{"formula": "MoIr3", "sg": "Pm-3m", "xc": "PBEsol", "volume [Å3/atom]": 14.2, "measured": "MoIr3 (P63/mmc): volume 14.29 Å³/atom (diffraction)"}
{"formula": "In6AsP2Sb3", "sg": "No. 12", "xc": "PET-OMAD-S (machine-learned potential)", "volume [Å3/atom]": 24.2}